First-principles data

formula, space group, system, functional, result, measured
orthorhombic GaTh, Pnma, -0.75% uniaxial strain parallel to [001], r²SCAN, unit-cell edge length a 16.47 Å; lattice parameter b 4.133 Å; lattice parameter c 6.026 Å; D_calc 9.772 g cm⁻³; average nearest-neighbor distance ⟨d_NN⟩ 2.875 Å; smallest first-neighbour distance of thorium 3.122 Å, "GaTh (Pnma): a = 16.346, b = 4.136, c = 6.053 Å (diffraction, on the paper's own axes)"
trigonal Ti2SSe3, P3m1, -, PBE+D3(BJ), unit-cell edge length a 3.448 Å; lattice parameter c 11.60 Å; D_calc 5.070 g cm⁻³; average nearest-neighbor distance ⟨d_NN⟩ 2.496 Å, -
ZrNi6Si6, P6/mmm, -0.75% uniaxial strain along [0001], r²SCAN, unit-cell edge length a 4.924 Å; lattice parameter c 7.467 Å; D_calc 6.481 g cm⁻³; average nearest-neighbor distance ⟨d_NN⟩ 2.357 Å; smallest first-neighbour distance of zirconium 2.573 Å; longest Zr–X distance (X = first-shell neighbor) 3.094 Å, -
C54 titanium disilicide, Fddd, biaxially strained by +0.5% in the (001) plane, GGA-PBE, unit-cell edge length a 4.836 Å; lattice parameter b 8.318 Å; lattice parameter c 8.557 Å; D_calc 4.015 g cm⁻³; average nearest-neighbor distance ⟨d_NN⟩ 2.546 Å; smallest first-neighbour distance of silicon 2.538 Å, "TiSi2 (Fddd): a = 4.8, b = 8.268, c = 8.552 Å (diffraction, on the paper's own axes); unstrained TiSi2 (C54, Fddd): density = 4.02 g/cm³"
MgZn3Te4, I-42m, -0.8% uniaxial strain along [110], GGA-PBEsol, unit-cell edge length a 6.142 Å; lattice parameter c 12.37 Å; D_calc 5.201 g cm⁻³; average nearest-neighbor distance ⟨d_NN⟩ 2.646 Å; smallest first-neighbour distance of tellurium 2.626 Å; longest Te–X distance (X = first-shell neighbor) 2.767 Å, -
Heusler Ni2MnSn, Fm-3m, -0.8% biaxial strain in the (111) plane, GGA-PBEsol, unit-cell edge length a 5.940 Å; D_calc 9.226 g cm⁻³; average nearest-neighbor distance ⟨d_NN⟩ 2.562 Å; smallest first-neighbour distance of tin 2.567 Å; longest Sn–X distance (X = first-shell neighbor) 2.586 Å; ε_⊥ (normal to the (111) plane) 0.599 %, unstrained Ni2MnSn (Fm-3m): a = 6.046 Å (X-ray diffraction at room temperature)
orthorhombic InMn2B2, Cmmm, -, GGA-PBEsol, unit-cell edge length a 2.863 Å; lattice parameter b 12.41 Å; lattice parameter c 2.866 Å; D_calc 8.030 g cm⁻³; average nearest-neighbor distance ⟨d_NN⟩ 2.062 Å; smallest first-neighbour distance of indium 2.617 Å, -
tetragonal chalcocite (copper(I) sulfide), -, -1% uniaxial strain parallel to [110], r²SCAN, unit-cell edge length a 4.048 Å; lattice parameter c 10.64 Å; D_calc 6.063 g cm⁻³; average nearest-neighbor distance ⟨d_NN⟩ 2.271 Å; smallest first-neighbour distance of copper 2.270 Å; longest Cu–X distance (X = first-shell neighbor) 2.754 Å, "Cu2S (tetragonal, P41212): density = 5.93 g/cm³ (quenched high-pressure form, specific gravity); unstrained Cu2S (P43212): a = 3.996, c = 11.287 Å (diffraction)"